Calculated properties

## K₂SeBr₆ (potassium hexabromoselenate) [No. 225]
HSE06@PBE results
calculated smallest direct gap: 2.738 eV

## HoNi2Zn [Pnma]
DFT (PBE) results
formation energy: -0.4 eV/atom

## Co₆ZnGeC₂ [No. 123], +1.6% (001) biaxial strain
DFT (PBE) results
remark: doubtful
density of states within about 0.2 eV of the Fermi level: 0.593 states/eV per atom

## Al₂Cu [No. 164]
CHGNet 0.3.0 (machine-learned potential) results
volume: 15 Å³/atom
measured: Al2Cu (I4/mcm): volume = 14.96 Å³/atom (diffraction)

## ZrSi₇C₈ [No. 156]
DFT (PBE) results
remark: without LO-TO splitting
highest zone-center phonon frequency: 910 cm-1

## ZrSe2, sheet
GFN1-xTB (tight binding) results
remark: without LO-TO splitting
highest zone-center phonon frequency: 208 cm-1

## La₉Mn₈Fe₂As₁₀ [No. 71]
DFT (PBE) results
lattice constant a: 5.821 Å
lattice constant b: 13.84 Å
lattice constant c: 14.79 Å

## Sr₂CaF₆ [No. 71], pressure: 10 GPa
DFT (PBEsol) results
volume: 14 Å³/atom

## PbSnI₆ [No. 146]
PBE+D3(BJ) results
shear modulus (Hill average): 5.50 GPa
Young's modulus (Hill average): 14.31 GPa
elastic constant C11: 19.92 GPa
elastic constant C12: 7.75 GPa
elastic constant C13: 8.05 GPa

## BaMo6S8 [R-3], +0.8% biaxial strain in the (0001) plane
DFT (PBEsol) results
energy relative to the unstrained cell: 0.932 meV/atom
mean in-plane stress, positive in tension: 0.994 GPa

## InC [No. 225]
DFT (r2SCAN) results
density of states within about 0.2 eV of the Fermi level: 0.512 states/eV per atom
mean Fermi velocity: 7.939 10⁵ m/s

## Ba₂SrTi₃O₉ [No. 99]
DFT (PBE) results
hole mass (harmonic mean over directions): 1.283 m_e

## ScBi₂GaO₆ [No. 148], -2% (0001) biaxial strain
DFT (r2SCAN) results
mean electron effective mass: 0.44 m_e

## TlAlP₂ [No. 160]
MACE-MPA-0 (machine-learned potential) results
formation energy: -0.2 eV/atom

## GaVC2 [P63mc]
DFT (PBEsol) results
volume: 12 Å³/atom

## In4AlP5 [Imm2], at 4 GPa
DFT (PBEsol) results
mean electron effective mass: 0.10 m_e

## TiTa [No. 123]
MACE-MPA-0 (machine-learned potential) results
lowest optical phonon at the zone centre (negative if imaginary): 70.20 cm⁻¹

## In₄Ga₂P₃As₃ [No. 8]
PET-OMat-S+D3(BJ) (machine-learned potential) results
bulk modulus: 62 GPa

## Fe3NiN [Pm-3m], at 3 GPa
SCAN results
net magnetic moment: 1.7 μB/atom
measured: Fe3NiN (Pm-3m) at ambient pressure: saturation moment per atom = 1.44 μB

## Sc2BiSbSe4Te2, sheet, -1% biaxial strain in its plane
hybrid DFT (HSE06) results
calculated smallest direct gap: 1.908 eV

## MgCuAl₄O₈ [No. 216]
SevenNet-l3i5 (machine-learned potential) results
formation energy: -2.6 eV/atom

## RuPt2Ni [P4/mmm], -3.6% uniaxial strain along [110]
SCAN results
volume: 13 Å³/atom

## Ta [Im-3m]
DFT (LDA) results
bulk modulus: 229 GPa
measured: bulk modulus = 196.3 GPa (bcc, polycrystal, 298 K)

## ordered Mg₀.₃₇₅Zn₀.₆₂₅S [No. 6], -1% (100) biaxial strain
DFT (r2SCAN) results
mean electron effective mass: 0.22 m_e